DFT results

ordered HgS0.25Se0.5Te0.25 (No. 10) by DFT-HSE06 → cell volume per atom 24 Å^3/atom
TiPd2 (I4/mmm), -3% uniaxial strain along [001] by PET-MAD-S 1.6 (machine-learned potential) → cell volume per atom 15 Å^3/atom
CdScS2 (R-3m) by AM05 → cell volume per atom 20 Å^3/atom
CsInCdBr6 (P312) by DFT-HSE06 → cell volume per atom 40 Å^3/atom
Sr3VPO8 (No. 160), pressure: 10 GPa by r²SCAN+D3(BJ)-ATM → cell volume per atom 12 Å^3/atom
Cd2SnS2Se (P3m1) by DFT (LDA) → cell volume per atom 21 Å^3/atom
Mg3Ca (No. 221) by DFT-HSE06 → cell volume per atom 27 Å^3/atom
Ca3GeO (No. 74), +2.25% equibiaxial strain in (001) by MACE-MPA-0+D3(BJ) (machine-learned potential) → cell volume per atom 22 Å^3/atom; vs expt.: unstrained Ca3GeO (Pm-3m): volume 21.14 Å³/atom (diffraction)
MnFe (No. 187) by OFR2 → cell volume per atom 10 Å^3/atom
RbCdYCl6 (No. 149) by r²SCAN0 → cell volume per atom 33 Å^3/atom
NaAgYInI6 (R3) by DFT-HSE06 → cell volume per atom 41 Å^3/atom
K2CaSnGeS4 (No. 8) by DFT-PBEsol → cell volume per atom 26 Å^3/atom
BaAg2Se2 (No. 139) by DFT-r2SCAN → cell volume per atom 25 Å^3/atom
Ti2Ga (No. 63) by DFT-PBEsol → cell volume per atom 16 Å^3/atom; vs expt.: Ti2Ga (P63/mmc): volume 16.15 Å³/atom (diffraction)
FeCoAl2 (No. 225) by DFT-HSE06 → cell volume per atom 11 Å^3/atom
ordered Mg0.5Hg0.5SnAs1.5P0.5 (No. 1), +1.5% equibiaxial strain in (001) by DFT-HSE06 → cell volume per atom 28 Å^3/atom
MgTe (No. 166) by vdW-DF → cell volume per atom 36 Å^3/atom; vs expt.: MgTe (P63mc): volume 32.42 Å³/atom (diffraction)
P (R-3m), at 2 GPa by r²SCAN+D3(BJ) → cell volume per atom 22 Å^3/atom; vs expt.: P (Cmce) at ambient pressure: volume 19.03 Å³/atom (293 K, diffraction)
Zr5Mo2 (No. 139) by DFT-PBEsol → cell volume per atom 20 Å^3/atom
Sc4Ru (No. 87) by PET-MAD-S 1.6 (machine-learned potential) → cell volume per atom 22 Å^3/atom
InP (No. 187) by DFT-r2SCAN → cell volume per atom 22 Å^3/atom; vs expt.: InP (F-43m): volume 25.27 Å³/atom (diffraction)
Cu2C4N2H4IBr (No. 1) by rVV10 → cell volume per atom 14 Å^3/atom
TiNbMoGa (No. 99) by DFT-HSE06 → cell volume per atom 16 Å^3/atom
VNi2Si2 (No. 127) by PET-OMat-S (machine-learned potential) → cell volume per atom 12 Å^3/atom
Ga2AlNP2 (No. 44), -3% equibiaxial strain in (001) by DFT-PBEsol → cell volume per atom 16 Å^3/atom
Pd3Si (No. 221) by DFT-PBEsol → cell volume per atom 14 Å^3/atom
hcp Pd (No. 194) by vdW-DF-cx → cell volume per atom 15 Å^3/atom; vs expt.: Pd (Fm-3m): volume 14.75 Å³/atom (diffraction)
YSi (P21/m) by DFT-HSE06 → cell volume per atom 22 Å^3/atom
ordered Ba2GeSe0.5S3.5 (No. 1) by DFT-HSE06 → cell volume per atom 29 Å^3/atom
Ti4IrCu (No. 123) by DFT-PBEsol → cell volume per atom 15 Å^3/atom
ordered Ba0.25Sr0.75NiSi (No. 107), +1.5% equibiaxial strain in (100) by r²SCAN+SOC → cell volume per atom 25 Å^3/atom
ordered In0.2Ga0.8Sb (No. 160), pressure: 1.5 GPa by DFT-PBEsol → cell volume per atom 29 Å^3/atom